Relaxed structures from a DFT study of Ta on Pb's site in PbSe (Fm-3m)

They can include metastable forms and reference structures, such as a clean host or a free molecule. Learned potentials proposed many of the starting structures, and made any amorphous part.

A periodic cell (Pb26Se27Ta, charge +3), relaxed in r2SCAN+rVV10:
54
Lattice="9.2109 0 -9.2109 0 9.2109 -9.2109 9.2109 9.2109 0" pbc="T T T"
Se 9.193 9.204 -15.793
Se 12.286 12.265 -15.356
Se 15.384 15.364 -15.392
Pb 9.221 6.14 -15.33
Pb 9.215 12.278 -15.345
Pb 15.345 12.305 -15.347
Pb 12.315 15.322 -15.327
Se 9.194 6.141 -12.271
Se 6.14 9.207 -12.289
Pb 9.225 9.215 -12.299
Se 12.265 9.209 -12.272
Se 9.197 12.274 -12.27
Pb 12.293 12.306 -12.294
Se 15.353 12.258 -12.289
Pb 15.33 15.318 -12.311
Se 12.247 15.365 -12.258
Se 9.211 2.58 -9.222
Pb 3.099 6.138 -9.207
Se 6.159 6.139 -9.236
Se 12.263 6.144 -9.205
Pb 15.342 6.141 -9.215
Pb 9.219 6.197 -9.209
Se 2.639 9.204 -9.242
Pb 6.124 9.216 -9.202
Se 9.213 9.217 -9.215
Pb 12.301 9.214 -9.223
Se 15.781 9.212 -9.199
Pb 3.083 12.284 -9.213
Se 6.159 12.276 -9.234
Pb 9.213 12.25 -9.215
Se 12.268 12.28 -9.198
Pb 15.338 12.286 -9.216
Se 9.215 15.834 -9.218
Se 6.175 3.055 -6.178
Se 9.226 6.144 -6.168
Se 6.157 9.209 -6.163
Se 9.231 12.279 -6.162
Pb 6.106 0.001 -6.106
Pb 3.102 3.106 -6.116
Pb 6.136 6.116 -6.131
Se 3.072 6.16 -6.147
Pb 3.091 9.211 -6.128
Pb 9.202 9.213 -6.121
Se 12.283 9.216 -6.146
Pb 3.115 0.001 -3.113
Pb 6.116 3.103 -3.102
Pb 3.089 6.115 -3.082
Pb 9.214 6.141 -3.086
Se 6.138 6.153 -3.082
Pb 6.124 9.209 -3.09
Pb 9.21 12.286 -3.09
Se 3.04 3.055 -3.046
Se 9.236 9.211 -2.647
Ta 9.207 9.212 -0.005

A periodic cell (Pb63Se64Ta, charge +3), relaxed in r2SCAN+rVV10:
128
Lattice="-12.2813 0 12.2813 0 12.2813 12.2813 -12.2813 12.2813 0" pbc="T T T"
Pb -6.139 6.142 0.002
Pb -9.202 9.203 0.007
Ta -12.279 12.283 0.002
Se -12.277 12.282 2.624
Pb -6.139 3.086 3.086
Se -3.063 3.066 3.067
Pb -9.197 6.144 3.086
Se -6.139 6.142 3.068
Pb -3.081 6.144 3.084
Pb -12.276 9.203 3.081
Se -9.215 9.216 3.067
Pb -6.138 9.203 3.088
Pb -15.355 12.282 3.079
Pb -9.2 12.282 3.083
Pb -6.14 0.001 6.143
Pb -9.197 3.085 6.144
Se -6.14 3.065 6.142
Pb -3.084 3.086 6.142
Pb -12.28 6.142 6.144
Se -9.214 6.142 6.143
Pb -6.14 6.143 6.143
Se -3.064 6.142 6.142
Pb 0.001 6.142 6.143
Se -12.28 9.222 6.114
Pb -9.195 9.204 6.144
Se -6.139 9.216 6.143
Pb -3.083 9.204 6.144
Se -15.345 12.283 6.113
Se -9.223 12.283 6.113
Pb -6.139 12.283 6.143
Se -12.281 15.344 6.114
Pb -12.278 12.282 6.234
Pb -9.205 0.002 9.209
Pb -12.282 3.082 9.207
Se -9.215 3.066 9.219
Pb -6.141 3.086 9.199
Se -12.28 6.112 9.229
Pb -9.199 6.144 9.202
Se -6.14 6.142 9.218
Pb -3.082 6.144 9.2
Se -15.342 9.22 9.222
Pb -12.28 9.182 9.187
Se -9.217 9.22 9.222
Pb -6.138 9.204 9.2
Se -3.062 9.216 9.22
Se -18.45 12.282 9.219
Pb -15.385 12.284 9.18
Se -12.277 12.283 9.192
Pb -9.179 12.283 9.184
Se -6.109 12.283 9.227
Pb -3.079 12.282 9.203
Se -15.343 15.346 9.22
Se -9.218 15.346 9.221
Pb -12.283 15.385 9.185
Se -12.28 18.453 9.228
Pb -12.281 21.485 9.209
Se -12.282 2.623 12.284
Pb -15.357 3.082 12.28
Pb -9.205 3.08 12.285
Se -15.334 6.112 12.284
Se -9.225 6.111 12.284
Pb -6.14 6.142 12.283
Pb -12.279 6.231 12.283
Se -18.449 9.222 12.283
Pb -15.377 9.183 12.283
Se -12.28 9.184 12.284
Pb -9.181 9.181 12.287
Se -6.11 9.221 12.284
Se -21.936 12.282 12.289
Pb -18.33 12.283 12.284
Se -15.373 12.282 12.286
Pb -12.28 12.284 12.286
Se -9.187 12.284 12.281
Pb -6.23 12.283 12.282
Se -2.62 12.283 12.28
Se -18.45 15.344 12.282
Se -6.11 15.344 12.284
Pb -15.378 15.384 12.281
Se -12.279 15.381 12.283
Pb -9.182 15.384 12.285
Pb -12.28 18.337 12.284
Se -15.335 18.454 12.283
Se -9.225 18.454 12.283
Pb -15.355 21.485 12.282
Se -12.279 21.942 12.285
Se -12.28 6.112 15.339
Se -15.341 9.22 15.346
Se -9.216 9.219 15.347
Se -18.45 12.282 15.34
Se -6.109 12.283 15.349
Se -21.497 15.349 15.347
Se -15.342 15.345 15.345
Se -9.217 15.346 15.347
Se -18.42 18.422 15.349
Se -12.279 18.454 15.338
Se -15.344 21.499 15.348
Pb -12.277 3.08 15.36
Pb -12.277 9.181 15.383
Pb -15.379 12.283 15.383
Se -12.282 12.283 15.377
Pb -9.175 12.282 15.389
Pb -18.42 15.361 15.368
Pb -12.279 15.383 15.382
Pb -21.478 18.422 15.367
Pb -15.361 18.421 15.366
Pb -18.419 21.479 15.368
Pb -12.281 12.283 18.334
Se -18.421 15.349 18.423
Pb -21.476 15.361 18.424
Pb -15.364 15.362 18.424
Se -21.496 18.423 18.424
Pb -18.42 18.421 18.424
Se -15.346 18.422 18.423
Pb -21.477 21.48 18.426
Se -18.42 21.5 18.424
Pb -15.362 21.479 18.425
Se -12.279 9.221 18.453
Se -15.337 12.282 18.454
Se -9.215 12.282 18.454
Se -12.28 15.343 18.453
Se -15.344 15.349 21.5
Pb -18.42 15.362 21.479
Pb -21.479 18.422 21.483
Se -18.421 18.423 21.499
Pb -15.363 18.422 21.481
Se -21.496 21.499 21.501
Pb -18.42 21.48 21.482
Se -12.285 12.283 21.94

A periodic cell (Pb26Se27Ta, charge +3), relaxed in HSE06 with forces of up to 0.12 eV/Å left:
54
Lattice="9.2109 0 -9.2109 0 9.2109 -9.2109 9.2109 9.2109 0" pbc="T T T"
Se 9.195 9.211 -15.804
Se 12.284 12.268 -15.357
Se 15.378 15.363 -15.389
Pb 9.214 12.29 -15.342
Pb 15.341 12.306 -15.343
Pb 12.31 15.322 -15.328
Se 9.192 6.144 -12.276
Pb 3.109 9.209 -12.319
Se 6.139 9.204 -12.291
Pb 9.225 9.215 -12.281
Se 12.265 9.212 -12.27
Se 9.199 12.272 -12.271
Pb 12.296 12.307 -12.299
Se 15.351 12.259 -12.289
Pb 15.331 15.317 -12.308
Se 12.254 15.361 -12.264
Se 9.209 2.561 -9.217
Pb 3.09 6.138 -9.215
Se 6.153 6.144 -9.236
Se 12.269 6.146 -9.203
Pb 9.221 6.203 -9.206
Se 2.634 9.211 -9.227
Pb 6.137 9.216 -9.207
Se 9.211 9.218 -9.213
Pb 12.287 9.211 -9.223
Se 15.798 9.213 -9.2
Pb 9.212 12.245 -9.216
Pb 3.087 12.285 -9.214
Se 6.158 12.272 -9.23
Se 12.268 12.277 -9.203
Pb 15.337 12.293 -9.216
Pb 6.138 15.347 -9.208
Se 9.21 15.843 -9.216
Se 6.174 3.056 -6.175
Se 9.227 6.15 -6.163
Se 6.163 9.211 -6.169
Se 9.228 12.272 -6.163
Pb 3.098 3.103 -6.118
Pb 0.004 6.131 -6.127
Pb 6.138 6.117 -6.13
Se 3.071 6.162 -6.149
Pb 3.097 9.214 -6.125
Pb 9.208 9.21 -6.138
Se 12.284 9.212 -6.146
Pb 15.313 9.21 -6.104
Pb 6.121 3.099 -3.096
Pb 3.087 6.118 -3.081
Pb 9.223 6.141 -3.081
Se 6.139 6.154 -3.079
Pb 6.122 9.214 -3.095
Pb 9.212 12.288 -3.092
Se 3.045 3.057 -3.046
Se 9.219 9.214 -2.645
Ta 9.215 9.202 -0.013

A periodic cell (Pb26Se27Ta, charge +2, net moment 1 μB), relaxed in HSE06:
54
Lattice="9.2109 0 -9.2109 0 9.2109 -9.2109 9.2109 9.2109 0" pbc="T T T"
Se 9.206 9.215 -15.795
Pb 15.354 12.302 -15.352
Se 15.376 15.355 -15.385
Se 12.294 12.277 -15.347
Pb 12.311 15.334 -15.328
Se 9.189 6.138 -12.287
Se 6.134 9.2 -12.296
Pb 9.213 9.213 -12.267
Se 12.273 9.21 -12.279
Se 9.192 12.276 -12.286
Pb 12.288 12.304 -12.287
Se 15.344 12.261 -12.296
Pb 9.213 15.341 -12.288
Pb 15.336 15.328 -12.304
Se 12.254 15.355 -12.267
Se 9.207 2.572 -9.226
Pb 12.293 3.086 -9.209
Pb 3.087 6.137 -9.207
Se 6.143 6.137 -9.236
Se 12.279 6.144 -9.199
Pb 9.223 6.189 -9.207
Se 2.628 9.217 -9.225
Pb 6.156 9.213 -9.217
Se 9.213 9.215 -9.216
Pb 12.273 9.212 -9.209
Se 15.788 9.2 -9.214
Se 6.143 12.277 -9.236
Pb 9.21 12.252 -9.216
Se 12.281 12.281 -9.198
Pb 15.345 12.287 -9.218
Se 9.217 15.849 -9.213
Se 6.169 3.066 -6.17
Se 9.23 6.144 -6.15
Se 6.149 9.211 -6.155
Pb 9.218 9.214 -6.157
Pb 3.096 3.096 -6.121
Pb 9.22 3.082 -6.137
Pb 0.012 6.137 -6.131
Pb 6.143 6.12 -6.141
Se 3.078 6.158 -6.14
Pb 3.108 9.207 -6.111
Se 12.288 9.221 -6.141
Pb 15.336 9.211 -6.127
Se 9.232 12.283 -6.147
Pb 3.094 0 -3.092
Se 3.049 3.063 -3.051
Pb 6.12 3.088 -3.098
Pb 3.078 6.12 -3.074
Se 6.129 6.142 -3.09
Pb 6.113 9.213 -3.107
Pb 9.212 12.286 -3.085
Se 9.218 9.2 -2.641
Pb 6.137 6.127 -0.008
Ta 9.208 9.213 -0.006

A periodic cell (Pb26Se27Ta, charge +2, net moment 1 μB), relaxed in HSE06:
54
Lattice="9.2109 0 -9.2109 0 9.2109 -9.2109 9.2109 9.2109 0" pbc="T T T"
Se 9.201 9.212 -15.741
Se 12.291 12.269 -15.363
Se 15.373 15.365 -15.383
Pb 6.14 9.212 -15.32
Pb 12.286 9.213 -15.329
Pb 15.358 12.3 -15.344
Pb 12.298 15.329 -15.335
Pb 9.213 3.078 -12.267
Se 9.193 6.163 -12.26
Se 6.132 9.205 -12.284
Pb 9.217 9.211 -12.301
Se 12.264 9.21 -12.269
Se 9.196 12.251 -12.253
Pb 12.285 12.3 -12.294
Se 15.345 12.257 -12.284
Pb 9.213 15.345 -12.263
Pb 15.348 15.325 -12.303
Se 12.257 15.365 -12.268
Se 9.209 2.661 -9.216
Pb 6.165 3.085 -9.209
Pb 12.264 3.083 -9.216
Se 6.157 6.146 -9.23
Pb 9.219 6.163 -9.208
Se 12.265 6.154 -9.21
Se 2.642 9.211 -9.234
Pb 6.151 9.213 -9.209
Se 9.214 9.212 -9.216
Pb 12.279 9.212 -9.218
Se 15.778 9.212 -9.202
Se 6.157 12.268 -9.227
Pb 9.215 12.261 -9.215
Se 12.263 12.275 -9.206
Pb 6.17 15.341 -9.209
Pb 12.268 15.339 -9.216
Se 9.213 15.761 -9.222
Se 6.164 3.056 -6.169
Pb 9.22 3.078 -6.162
Se 3.077 6.163 -6.153
Se 9.225 6.169 -6.184
Se 6.158 9.211 -6.166
Se 12.29 9.216 -6.152
Se 9.228 12.258 -6.179
Pb 9.221 15.347 -6.158
Pb 3.085 3.099 -6.122
Pb 6.148 6.123 -6.132
Pb 9.213 9.213 -6.127
Se 3.048 3.056 -3.053
Pb 6.136 3.095 -3.09
Pb 3.075 6.123 -3.081
Se 6.13 6.153 -3.075
Pb 6.145 9.211 -3.099
Pb 12.291 9.212 -3.108
Se 9.222 9.209 -2.696
Ta 9.21 9.211 -0.007

A periodic cell (Pb26Se27Ta, charge +3), relaxed in DD-RSH-CAM:
54
Lattice="9.2109 0 -9.2109 0 9.2109 -9.2109 9.2109 9.2109 0" pbc="T T T"
Se 9.193 9.204 -15.793
Se 12.286 12.265 -15.356
Se 15.384 15.364 -15.392
Pb 9.221 6.14 -15.33
Pb 9.215 12.278 -15.345
Pb 15.345 12.305 -15.347
Pb 12.315 15.322 -15.327
Se 9.194 6.141 -12.271
Se 6.14 9.207 -12.289
Pb 9.225 9.215 -12.299
Se 12.265 9.209 -12.272
Se 9.197 12.274 -12.27
Pb 12.293 12.306 -12.294
Se 15.353 12.258 -12.289
Pb 15.33 15.318 -12.311
Se 12.247 15.365 -12.258
Se 9.211 2.58 -9.222
Pb 3.099 6.138 -9.207
Se 6.159 6.139 -9.236
Se 12.263 6.144 -9.205
Pb 15.342 6.141 -9.215
Pb 9.219 6.197 -9.209
Se 2.639 9.204 -9.242
Pb 6.124 9.216 -9.202
Se 9.213 9.217 -9.215
Pb 12.301 9.214 -9.223
Se 15.781 9.212 -9.199
Pb 3.083 12.284 -9.213
Se 6.159 12.276 -9.234
Pb 9.213 12.25 -9.215
Se 12.268 12.28 -9.198
Pb 15.338 12.286 -9.216
Se 9.215 15.834 -9.218
Se 6.175 3.055 -6.178
Se 9.226 6.144 -6.168
Se 6.157 9.209 -6.163
Se 9.231 12.279 -6.162
Pb 6.106 0.001 -6.106
Pb 3.102 3.106 -6.116
Pb 6.136 6.116 -6.131
Se 3.072 6.16 -6.147
Pb 3.091 9.211 -6.128
Pb 9.202 9.213 -6.121
Se 12.283 9.216 -6.146
Pb 3.115 0.001 -3.113
Pb 6.116 3.103 -3.102
Pb 3.089 6.115 -3.082
Pb 9.214 6.141 -3.086
Se 6.138 6.153 -3.082
Pb 6.124 9.209 -3.09
Pb 9.21 12.286 -3.09
Se 3.04 3.055 -3.046
Se 9.236 9.211 -2.647
Ta 9.207 9.212 -0.005

A periodic cell (Pb26Se27Ta, charge +2, net moment 1 μB), relaxed in DD-RSH-CAM:
54
Lattice="9.2109 0 -9.2109 0 9.2109 -9.2109 9.2109 9.2109 0" pbc="T T T"
Se 9.204 9.215 -15.792
Pb 9.221 12.288 -15.352
Pb 15.356 12.302 -15.353
Se 15.378 15.356 -15.386
Se 12.295 12.277 -15.346
Pb 12.312 15.335 -15.328
Se 9.188 6.136 -12.286
Se 6.132 9.2 -12.298
Pb 9.213 9.213 -12.28
Se 12.274 9.21 -12.281
Se 9.192 12.279 -12.286
Pb 12.287 12.303 -12.285
Se 15.343 12.261 -12.297
Pb 9.212 15.345 -12.286
Pb 15.334 15.328 -12.305
Se 12.253 15.356 -12.265
Se 9.208 2.578 -9.225
Pb 12.29 3.082 -9.208
Pb 3.083 6.141 -9.206
Se 6.144 6.135 -9.237
Se 12.279 6.142 -9.199
Pb 9.223 6.174 -9.208
Se 2.632 9.218 -9.227
Pb 6.143 9.213 -9.217
Se 9.214 9.215 -9.216
Pb 12.286 9.213 -9.21
Se 15.784 9.2 -9.212
Se 6.143 12.28 -9.236
Pb 9.21 12.264 -9.216
Se 12.28 12.284 -9.197
Pb 15.349 12.282 -9.219
Se 9.216 15.845 -9.214
Se 6.171 3.065 -6.171
Se 9.231 6.142 -6.15
Se 6.148 9.211 -6.154
Pb 3.098 3.096 -6.12
Pb 0.013 6.141 -6.134
Pb 6.144 6.12 -6.143
Se 3.079 6.158 -6.139
Pb 3.103 9.208 -6.116
Pb 9.217 9.214 -6.144
Se 12.29 9.221 -6.139
Pb 15.34 9.211 -6.131
Se 9.234 12.286 -6.148
Pb 3.09 0 -3.088
Pb 6.12 3.088 -3.099
Pb 3.076 6.12 -3.074
Se 6.128 6.142 -3.091
Pb 6.117 9.213 -3.102
Pb 9.211 12.282 -3.081
Se 3.047 3.062 -3.049
Se 9.22 9.201 -2.644
Pb 6.14 6.132 -0.009
Ta 9.208 9.213 -0.006
